First-principles data

Task: estimate the GGA-PBE result for triclinic CaHo5IO12 [P1].
Answer: cell volume per atom 14 A^3/atom

Task: estimate the r²SCAN result for orthorhombic copper iron sulfide (CuFeS2) [Fmm2].
Answer: cell volume per atom 19 A^3/atom
Experimentally, CuFeS2 (I-42d) has a volume of 18.22 Å³/atom (diffraction).